{"formula": "MgLaTl", "sg": "P-62m", "case": "+0.8% uniaxial strain along [11-20]", "xc": "PBEsol", "lattice constant a [Å]": 7.754, "lattice constant c [Å]": 4.773, "density [g/cm³]": 7.332, "mean distance to the nearest neighbour [Å]": 3.104, "shortest distance from Mg to its first shell of neighbours [Å]": 2.994, "longest distance from Mg to its first shell of neighbours [Å]": 3.745, "experiment": "unstrained MgLaTl (P-62m): a = 7.813, c = 4.778 Å (diffraction)"}
{"formula": "SnSc₂MgO₆", "sg": "Imm2, no. 44", "xc": "PBE", "hole mass (harmonic mean over directions) [m_e]": 1.260}
{"formula": "TiCoPd3Si10", "sg": "R3m", "xc": "PET-OMat-S (machine-learned potential)", "shear modulus (Hill average) [GPa]": 40.67, "Young's modulus (Hill average) [GPa]": 110.0, "elastic constant C11 [GPa]": 174.3, "elastic constant C12 [GPa]": 93.27, "elastic constant C13 [GPa]": 96.54, "elastic constant C33 [GPa]": 201.0}
{"formula": "T2-Al₂MgC₂", "case": "under biaxial strain of +2.4% in the (0001) plane, other dimensions fixed", "xc": "PBEsol", "hole mass (harmonic mean over directions) [m_e]": 0.625, "energy relative to the unstrained cell [meV/atom]": 16.36, "mean in-plane stress, positive in tension [GPa]": 9.109}
{"formula": "ordered CdS₀.₂₅Se₀.₂₅Te₀.₅", "sg": "Pm, no. 6", "case": "under biaxial strain of -1.2% in the (001) plane", "xc": "Stillinger-Weber (force field)", "energy relative to the unstrained cell [meV/atom]": 2.491, "mean in-plane stress, positive in tension [GPa]": -1.122}
{"formula": "BiNa₃Se₄", "sg": "I4̄3m, no. 217", "xc": "r2SCAN", "Poisson's ratio (Hill average)": 0.429, "longitudinal speed of sound in a polycrystal [km/s]": 2.371, "transverse speed of sound in a polycrystal [km/s]": 0.836, "elastic Debye temperature [K]": 94.56}
{"formula": "Ru", "sg": "Fm3̄m, no. 225", "xc": "r2SCAN+rVV10", "elastic constant C44 [GPa]": 273.1, "Poisson's ratio (Hill average)": 0.251, "longitudinal speed of sound in a polycrystal [km/s]": 7.047, "transverse speed of sound in a polycrystal [km/s]": 4.064, "elastic Debye temperature [K]": 563.9, "experiment": "Ru (A3, P63/mmc): Debye temperature = 580 K; Ru (hcp, P63/mmc): Poisson's ratio = 0.25, longitudinal speed of sound = 6534 m/s, or 6.534 km/s, transverse speed of sound = 3740 m/s"}
{"formula": "InBP₂", "sg": "R3m, no. 160", "xc": "PBE", "volume [Å³ per atom]": 18.5}
{"formula": "SnGe2SiO8", "sg": "Pm", "case": "-4.5% uniaxial strain along [010]", "xc": "PBEsol", "longest distance from Si to its first shell of neighbours [Å]": 1.820, "mean transverse strain [%]": 1.554}
{"formula": "Sn2Sb2Te5", "sg": "R3m", "case": "-1% biaxial strain in the (0001) plane", "xc": "r2SCAN+rVV10", "strain normal to the (0001) plane [%]": 1.101}
{"formula": "Sn₂In₆IrO₈", "sg": "Fm3̄m, no. 225", "xc": "PBE", "density [g/cm³]": 7.353, "mean distance to the nearest neighbour [Å]": 2.182, "lattice constant a [Å]": 10.40, "mean distance from the Sn site to its 4 nearest neighbours [Å]": 2.057}
{"formula": "Nd₄PbSrO₈", "sg": "Amm2, no. 38", "case": "under biaxial strain of +3% in the (010) plane", "xc": "HSE06", "net moment [μB per atom]": 0.86}
{"formula": "Al₂GaPAs₂", "sg": "P3m1, no. 156", "case": "at 4.5 GPa", "xc": "PBEsol", "lowest optical phonon at the zone centre (negative if imaginary) [cm⁻¹]": 55.49, "mean electronic relative permittivity": 9.851}
{"formula": "ordered HgS₀.₅Se₀.₅", "sg": "P3m1, no. 156", "case": "under biaxial strain of +2.4% in the (0001) plane, other dimensions fixed", "xc": "HSE06", "calculated band gap [eV]": 0.00}
{"formula": "TiZrPbSrO₆", "sg": "P4mm, no. 99", "xc": "PBE", "calculated smallest direct gap [eV]": 2.323}
{"formula": "NbZrSrBaO₆", "sg": "P4mm, no. 99", "xc": "SevenNet-0 (machine-learned potential)", "volume [Å³ per atom]": 14.6}
{"formula": "Ba2Mn2Sb2O", "sg": "P63/mmc", "case": "on the lattice of Ba2Mn2Bi2O", "xc": "PBEsol", "mean distance to the nearest neighbour [Å]": 2.553, "mean distance from the Sb site to its 3 nearest neighbours [Å]": 2.823}
{"formula": "Li₆CSe", "sg": "P6̄m2, no. 187", "case": "at 3 GPa", "xc": "PBEsol", "remark": "doubtful", "volume [Å³ per atom]": 12.1}
{"formula": "beta-GaS", "sg": "P6₃/mmc, no. 194", "case": "uniaxial strain ∥ [11̄00]: -0.75%", "xc": "GLLB-SC", "calculated band gap [eV]": 2.55, "experiment": "unstrained GaS (P63/mmc): band gap = 2.5 eV"}
{"formula": "Nb₅ZrN₆", "sg": "Cmmm, no. 65", "case": "at 3 GPa", "xc": "PBE", "density of states within about 0.4 eV of the Fermi level [states/eV per atom]": 0.456}
{"formula": "Hf4ZrCN4", "sg": "R3m", "xc": "PBE", "density of states within about 0.2 eV of the Fermi level [states/eV per atom]": 0.290}
{"formula": "Sn₂NiAg₅", "sg": "Pmm2, no. 25", "xc": "WC", "calculated band gap [eV]": 0.00}
{"formula": "Co₃Mn₅", "sg": "I4/mmm, no. 139", "xc": "PBEsol", "density of states within about 0.2 eV of the Fermi level [states/eV per atom]": 1.566, "spin polarisation near the Fermi level [%]": 3.05, "largest spin moment on one atom [μB]": 0.233}
{"formula": "PbSnO3", "sg": "P4mm", "xc": "PBEsol", "volume [Å³ per atom]": 13.7, "experiment": "PbSnO3 (Fd-3m): volume = 15.39 Å³/atom (diffraction)"}
{"formula": "Sn₃CdS₄", "sg": "R3̄m, no. 166", "case": "uniaxial strain ∥ [0001]: +1.5%", "xc": "MS2", "calculated band gap [eV]": 0.15}
{"formula": "Ga4PN2Sb", "sg": "I-42m", "xc": "PET-OMAD-S (machine-learned potential)", "remark": "without LO-TO splitting", "top optical phonon [cm⁻¹]": 477}
{"formula": "ordered Mg₀.₂₅Hg₀.₂₅Zn₀.₅Te", "sg": "P4̄m2, no. 115", "case": "uniaxial strain ∥ [100]: -1.5%", "xc": "r2SCAN", "hole mass (harmonic mean over directions) [m_e]": 0.242, "energy relative to the unstrained cell [meV/atom]": 1.170, "uniaxial stress, positive in tension [GPa]": -0.796}
{"formula": "B₇N₂P₃As₂", "sg": "Imm2, no. 44", "xc": "SCAN", "mean electron mass [electron masses]": 0.32}
{"formula": "3R beta-In₂Se₃", "xc": "PBE+D3", "remark": "doubtful", "density of states within about 0.2 eV of the Fermi level [states/eV per atom]": 0.089}
{"formula": "AgNi", "sg": "Pm3̄m, no. 221", "xc": "revPBE", "net moment [μB per atom]": 0.10}
{"formula": "CoCl2", "case": "sheet, +1.5% uniaxial strain along a shortest lattice vector", "xc": "PW91", "electron affinity [eV]": 6.08}
{"formula": "ordered CoGe₀.₂₅Si₀.₇₅", "sg": "R3, no. 146", "case": "under biaxial strain of +1% in the (0001) plane", "xc": "r2SCAN", "volume [Å³ per atom]": 11.0}